Formula  Space group  System  Functional  Remark  Result  experiment
Ga7Al  Fm-3m  -  HSE06  -  N(E) within ~0.2 eV of EF 0.422 states/eV per atom  -
fluorite-type magnesium fluoride  -  -  G0W0+BSE  -  ground-state direct-exciton binding energy 1.387 eV; first bright exciton energy EX 10.14 eV; n at 589 nm including e–h interaction 1.425  MgF2 (sellaite): refractive index 1.378 (single crystal, at 589 nm, single listed index)
ScTa2Ru3  P4/mmm  -  PBEsol  -  lowest ω_opt(Γ) (< 0 if imaginary) 80.00 cm^-1; ρab (phonon-limited, 300 K) 41.64 μΩ cm; phonon contribution to the c-axis resistivity at 300 K 80.43 μΩ cm; e-ph coupling constant 0.690; electronic mean free path ℓ at 300 K 4.972 nm  -
Li2HgSiSe2Te2  Fmm2  [010]–[100] shear strain: +1.2%  DSH+SOC  -  computed energy gap 1.62 eV  -
BaSnN  P42/mmc  -  HSE06  -  N(E) within ~0.2 eV of EF 0.511 states/eV per atom  -
PdNiO2  R-3m  -  LAK  -  computed energy gap 0.00 eV  -
Nb2W3C2N3  P-6m2  -  SCAN  -  atomic volume 10.6 Å³ per atom  -
GeSi2  P-3m1  (0001)-plane biaxial strain: +3%  PET-OMat-S (machine-learned potential)  -  strain energy per atom 21.30 meV/atom; half-trace of the in-plane stress tensor (compression negative) 5.071 GPa  -
Mo2PtRh  P4/mmm  -  BEEF-vdW  -  atomic volume 15.2 Å³ per atom  -
KNa2Au3SbP  R3m  +1.6% biaxial strain in the (0001) plane, other dimensions held  PBEsol  -  lowest ω_opt(Γ) (< 0 if imaginary) 38.18 cm^-1  -
BaSr2SnN  P4/mmm  -  MACE-MPA-0 (machine-learned potential)  -  lowest ω_opt(Γ) (< 0 if imaginary) 25.66 cm^-1  -
CuAgCdGeS2Te2  P1  -  HSE06  -  computed energy gap 1.05 eV  -
wurtzite zinc telluride  -  [1-100]–[11-20] shear strain: +2.25%  PBEsol  -  lowest ω_opt(Γ) (< 0 if imaginary) 40.78 cm^-1; average lattice thermal conductivity at 300 K 16.86 W/m-K; κ_lat ⊥ c at 300 K 17.06 W/m-K; phonon thermal conductivity along the c-axis at 300 K 16.46 W/m-K; average κL at 300 K (isotopically pure) 17.47 W/m-K  unstrained ZnTe (F-43m): thermal conductivity 0.18 W/(cm K) (300 K, lattice part), thermal conductivity 18 W/(m K) (300 K)
AgCd2InSe4  I-42m  -  HSE06  -  computed minimum direct band gap 1.179 eV; harmonic mean of the directional hole effective masses 0.272 mₑ  -
Ir2InGa  P4/mmm  -  PBEsol  -  direction-averaged resistivity scaling figure of merit (ρ0λ) 11.46 10⁻¹⁶ Ω m²; ab-plane ρ × λ 14.10 10⁻¹⁶ Ω m²; ρλ along the c-axis 8.339 10⁻¹⁶ Ω m²; Poisson's ratio (Voigt–Reuss–Hill average) 0.339; longitudinal acoustic velocity (polycrystalline average) 4.561 km s⁻¹; polycrystalline shear wave velocity 2.253 km s⁻¹  -
Ta4NiPd5  Cmmm  -  PET-OMat-S (machine-learned potential)  -  arithmetic mean of the Voigt and Reuss shear moduli 66.02 GPa; aggregate Young's modulus Y (VRH) 176.7 GPa; Poisson's ratio (Voigt–Reuss–Hill average) 0.338; longitudinal acoustic velocity (polycrystalline average) 4.414 km s⁻¹; polycrystalline shear wave velocity 2.182 km s⁻¹; θD from elastic constants 291.0 K  -
BeAg2SnTe4  I-42m  +1.5% shear strain between [100] and [001]  HSE06  -  strain energy per atom 0.497 meV/atom; σ_shear 0.350 GPa  -
Ca2AuAs  Fm-3m  -  vdW-DF3-opt2  -  atomic volume 23.2 Å³ per atom  -
TiTa2Ru  Immm  -  SOGGA  -  computed energy gap 0.00 eV  -
InAl2GaAs2Sb2  Pm  -  r2SCAN  without LO-TO splitting  highest phonon wavenumber at q = 0 (without LO–TO splitting) 354 cm^-1  -
ScInGaN3  P3m1  +0.75% uniaxial deformation along [0001]  PBEsol  -  strain energy per atom 0.671 meV/atom; uniaxial normal stress (compression negative) 2.687 GPa  -
YLiSTe  R-3m  -  r2SCAN+D3(BJ)  without LO-TO splitting  highest phonon wavenumber at q = 0 (without LO–TO splitting) 329 cm^-1  -
HfNbN2  P-6m2  superlattice, 3/3 stacking  r2SCAN  -  formation energy per atom -1.55 eV atom⁻¹  -
L12 Fe3Pt  -  -  MEAM (force field)  without LO-TO splitting  highest phonon wavenumber at q = 0 (without LO–TO splitting) 230 cm^-1  -
Ba2CaTaSe6  C2/m  -  r2SCAN  -  formation energy per atom -1.62 eV atom⁻¹  -
hcp titanium  -  (10-10)-plane biaxial strain: +1.2%  vdW-DF  -  computed energy gap 0.00 eV  unstrained Ti (P63/mmc): band gap 0 eV (a metal, no gap)
SrAlInSnO6  R3  (11-20)-plane biaxial strain: -2%  r2SCAN  -  lowest ω_opt(Γ) (< 0 if imaginary) 110.4 cm^-1; mean clamped-ion dielectric constant 3.226; directionally averaged long-wavelength refractive index 1.796  -
MgZnSi2Sb3P  P1  +1.6% uniaxial deformation along [001]  HSE06  -  atomic volume 26.5 Å³ per atom  -
Hf2NbSi  P4/mmm  -  PBEsol  -  atomic volume 18.0 Å³ per atom  -
wolframite-type MgMoO4  P2/c  at 2 GPa  r2SCAN  -  atomic volume 10.7 Å³ per atom  MgMoO4 (C2/m) at ambient pressure: volume 13.23 Å³/atom (293 K, diffraction)
Al5PAsSb3  Imm2  at 2 GPa  SevenNet-l3i5+D3(BJ) (machine-learned potential)  -  atomic volume 25.2 Å³ per atom  -
Au2HPS4  P1  +3% (001) biaxial strain, out-of-plane dimension fixed  PBEsol  -  lowest ω_opt(Γ) (< 0 if imaginary) 42.47 cm^-1; mean clamped-ion dielectric constant 5.774; directionally averaged long-wavelength refractive index 2.403  -